DFT results

GGA-PBEsol predicts that monoclinic AuSn₃ (space group C2) has a lattice parameter along the a axis of 12.92 angstrom, a lattice parameter b of 11.62 angstrom and a c of 5.657 angstrom. r²SCAN predicts that the (001) surface plane of orthorhombic CuPd₃Zn (space group Cmcm) (film thickness 6.1 Å) has a computed bandgap energy of 0.00 eV. optB88-vdW gives the (101) surface plane of tetragonal Al₄LaY₅ (space group P4/mmm) (film thickness 10.5 Å) a workfunction of 3.66 eV. HSE gives a neutral Al vacancy in Cu2InAlO4 (space group Pmma) (32-atom cell, from the pure elements) (remark: doubtful: it includes the strain energy of another functional's geometry) a formation energy E_f of 10.88 eV. r2SCAN+D3(BJ) gives a two-dimensional structure of monoclinic SSe₃SnZr (space group Pm) (2-layer) (remark: doubtful: differences from other cells or methods may come from unequal k-meshes, smearings or other settings) a cleavage energy of 0.33 J m-2. r²SCAN gives an antimony atom occupying a bismuth lattice site in orthorhombic BiCu₃S₄ (space group Pmn2₁) (1/4 substitution) a DOS within ~0.4 eV of EF of 0.563 states/eV per atom. EAM (force field) gives the (101̄1) surface plane of rhombohedral Cu₂Ni₃ (space group R3̄m) (film thickness 4.3 Å) a surface energy per unit area of 2.97 J m-2. r²SCAN predicts that a lead atom occupying an indium lattice site in tetragonal AlInZr₆ (space group P4/mmm) (1/4 substitution) has an energy of substitution of 0.29 eV. r²SCAN predicts that the (100) surface of ThRh2B2C (space group I4/mmm) (3.8 Å film) has a surface energy per unit area of 2.14 J m-2. rVV10 gives BiSbSe2Cl2 (space group Pm) a B0 of 25 GPa. r2SCAN+SOC predicts that hexagonal Cu₂YZn₃ (space group P6/mmm) has a DOS within ~0.4 eV of EF of 0.438 states/eV per atom. revTPSS predicts that the (110) surface of NaAlSe2 (space group I-42d) (4.7 Å film) (remark: doubtful: it includes the strain energy of another functional's geometry) has a surface energy per unit area of 0.19 J m-2. r²SCAN gives the (001) surface plane of orthorhombic Ag₂In (space group Pnma) (film thickness 13.2 Å) a computed bandgap energy of 0.00 eV. DFT-LDA predicts that the (100) surface plane of tetragonal Ni₆SeSnTe (space group I4mm) (film thickness 7.4 Å) has a workfunction of 4.67 eV. In experiments on MgB4 (Pnma), a = 5.464, b = 4.428, c = 7.472 Å (diffraction, on the paper's own axes). r²SCAN predicts that MgB4 (space group Pnma) has a lattice parameter along the a axis of 5.482 angstrom, a lattice parameter b of 4.380 angstrom and a c of 7.399 angstrom. GGA-PBEsol predicts that the (112̄0) surface plane of trigonal BaF₆V₂ (space group P3̄1m) (film thickness 11.0 Å) (remark: not the ground state) has a magnetization M of 0.67 Bohr magnetons per atom. GGA-PBEsol predicts that monoclinic AsCdCs₂H (space group P2₁/m) has a computed direct gap Eg,dir of 1.493 eV. MACE-MPA-0+D3(BJ) (machine-learned potential) gives a sheet of ZrTeS4 (space group P2/m) (2 layers) a cleavage energy of 0.27 J m-2. revTPSS predicts that a lead atom occupying a tin lattice site in a sheet of Pt₂Se₆Sn (1/4 substitution) has an electron affinity of 4.56 eV. MS-B86bl predicts that a rhenium atom occupying a molybdenum lattice site in orthorhombic molybdenum disilicide (MoSi₂) (space group Pnma) (doped with 25% rhenium) has a DOS within ~0.4 eV of EF of 0.198 states/eV per atom. In experiments on MgO (Fm-3m), the ionisation energy is 9.1 eV (UPS). DFT-LDA predicts that the (112̄0) surface plane of hexagonal magnesium oxide (MgO) (space group P6₃mc) (film thickness 4.9 Å) has an ionization potential (IP) of 5.63 eV. r2SCAN+rVV10 gives a chromium atom occupying a silicon lattice site in monoclinic Ag₂O₄SiZn (space group Pc) (1/4 substitution) a net spin magnetic moment per cell of 1.965 μ_B and a maximum spin magnetic moment on a single atom of 1.581 μ_B. PET-OMAD-S (machine-learned potential) gives neutral antisite aluminum on the phosphorus sublattice in orthorhombic AlGa₄N₄P (space group Imm2) (50-site supercell, all Δμ = 0 relative to the elemental phases) a formation energy E_f of 0.77 eV. GGA-PBEsol predicts that a neutral oxygen vacancy defect (next to 2 Fe) in tetragonal barium iron tantalate (Ba₂FeTaO₆) (space group P4/mmm) (30-atom simulation cell) (remark: not the ground state) has a DOS within ~0.4 eV of EF of 0.273 states/eV per atom, a spin polarization near EF of -66.27 %, a net spin magnetic moment per cell of 11.14 μ_B and a maximum spin magnetic moment on a single atom of 3.272 μ_B.